Calculated properties

Compound; Space group; System; Method; Remark; Result; experiment
Hg₄SnSe₂Te₃; Cm; -; DFT-PBEsol; -; formation energy from the elements -0.15 eV/atom; -
SrN₃Cl; P2₁/m; -; DFT-HSE06; -; V/N 17.3 A^3/atom; -
MoRuV₆; P4/mmm; -; DFT-PBEsol; -; "DOS near E_F (about ±0.2 eV) 0.946 states/eV per atom; Hill-averaged shear modulus G_H 73.02 GPa; modulus of elasticity (Hill average) 198.2 GPa; elastic stiffness c11 321.5 GPa; elastic stiffness c12 217.8 GPa; elastic stiffness c13 154.6 GPa"; -
CaSi2O5; C2/c; on the lattice of CaGe2O5; r2SCANh; -; computed smallest direct gap 5.662 eV; -
Au₂RhSc; P4/mmm; -3% strain applied along the [110] axis; DFT-PBEsol; without LO-TO splitting; highest optical phonon frequency at Γ 230 cm^-1; -
AsO2; P21; -; r2SCAN+D3(BJ); -; V/N 14.8 A^3/atom; AsO2 (Pnma): volume 13.63 Å³/atom (diffraction)
YRu2P2; I4/mmm; +3.38% shear strain between [100] and [001]; DFT-r2SCAN; -; "mean distance to the closest neighbouring atom 2.475 angstrom; minimum first-shell coordination distance d_min of P 2.330 angstrom; d_max from P to its first coordination shell 2.416 angstrom"; -
TaMo2W3; P4/mmm; -; DFT-PBEsol; -; K_0 289 GPa; -
Na₃H₂F; P3̄m1; -; DFT-r2SCAN; -; CBM effective mass 0.53 m₀; -
SnAuBaGe₂; I4mm; -; DFT-PBEsol; -; "DOS near E_F (about ±0.4 eV) 0.296 states/eV per atom; maximum zone-centre vibrational frequency of the computational cell 178.4 cm^-1; excess enthalpy over a mechanical mixture of I4mm BaAuSn₃ and I4mm BaAuGe₃ 14.69 meV per atom"; -
Ru₂MoV₃; P4/mmm; -; DFT-HSE06; doubtful: it includes the strain energy of another functional's geometry; formation energy from the elements -0.36 eV/atom; -
Ag₂BaSe₂; I4/mmm; -; PET-OMAD-S (machine-learned potential); -; V/N 23.9 A^3/atom; -
L21 AlRu₂Ta; -; -; DFT-r2SCAN; -; DOS near E_F (about ±0.2 eV) 0.015 states/eV per atom; -
CsZnAs; C2/m; -; DFT (LDA); -; computed VBM–CBM gap 0.81 eV; -
V2Co3Al; P4/mmm; -; DFT-PBEsol; -; wavenumber of the lowest-lying optical phonon at the Brillouin zone centre (negative if imaginary) 137.9 cm^-1; -
NaGeSb; P63mc; -1% biaxial strain in the (0001) plane; DFT-r2SCAN; without LO-TO splitting; highest optical phonon frequency at Γ 230 cm^-1; -
ordered GeI₀.₇₅Br₁.₂₅; Cm; -; optB88-vdW; doubtful: it includes the strain energy of another functional's geometry; formation energy from the elements -0.76 eV/atom; -
Sc6AlGaN2; Fm-3m; -; HISS+SOC; -; "DOS near E_F (about ±0.4 eV) 0.369 states/eV per atom; excess enthalpy over a mechanical mixture of Pm3̄m Sc₃GaN and Pm3̄m Sc₃AlN 0.536 meV per atom"; -
AlBNP; P3m1; -3% uniaxial strain along [1-100], other dimensions held; DFT (LDA); -; computed VBM–CBM gap 0.85 eV; -
Hf₅NbC₆; P3̄m1; -; DFT-PBEsol; without LO-TO splitting; highest optical phonon frequency at Γ 702 cm^-1; -
CaNi4AsP2; P4/mmm; -; DFT-HSE06; -; K_0 144 GPa; -
Nb₂S₅; C2/m; -; MACE-MPA-0 (machine-learned potential); doubtful: it relaxed to a cell whose proportions differ from the given one's by over 8%; "Hill-averaged shear modulus G_H 10.06 GPa; modulus of elasticity (Hill average) 26.76 GPa; Poisson's ratio ν_H in the Hill approximation 0.330; longitudinal wave speed c_L in a polycrystal 3.834 km s⁻¹; speed of sound (shear waves, polycrystal) 1.932 km s⁻¹; elastic-constant Debye temperature T_D 206.5 K"; -
Pt₃Cr₂; I4/mmm; -; DFT (LDA); doubtful; V/N 13.3 A^3/atom; -
Hg3In3As2PSe3; Cm; +3% biaxial strain in the (010) plane; HISS+SOC; -; computed VBM–CBM gap 0.35 eV; -
SnAg₂MgS₄; P4̄2m; -2% isotropic strain within the (001) plane; PET-OMat-S (machine-learned potential); -; V/N 24.0 A^3/atom; -
Bi₂CaSrO₆; R3; -0.75% isotropic strain within the (101̄0) plane; DFT-r2SCAN; -; computed smallest direct gap 2.713 eV; -
SnAu₂Sc₂Ge; P4̄m2; -; DFT-r2SCAN; -; V/N 21.4 A^3/atom; -
In₃NAs₂; P3m1; -2% isotropic strain within the (101̄0) plane; DFT-r2SCAN; -; V/N 23.4 A^3/atom; -
Ga₅CoLa; P4/mmm; -; DFT-PBEsol; -; formation energy from the elements -0.46 eV/atom; -
Ga₂NiHf₆; P6̄2m; -; PET-OMat-S (machine-learned potential); -; formation energy from the elements -0.38 eV/atom; -
ordered GaSe₀.₅S₀.₅; R3m; +1% strain applied along the [11̄00] axis; DD-RSH-CAM+SOC; -; computed VBM–CBM gap 2.21 eV; -
Cs3KAuI2Cl; Pm; -; DFT-PBEsol; -; formation energy from the elements -1.35 eV/atom; -